crystal	symmetry	case	method	calculated direct gap E_g,dir [eV]	experiment
C24H14N2O2S2	P21/c	-	HSE06+D3	1.643	C24H14N2O2S2 (P21/c): optical gap = 1.8 eV (film, UV-Vis absorption)
AsOF	P21	+1% biaxial strain in the (010) plane, other dimensions held	PBEsol+D3(BJ)	4.359	-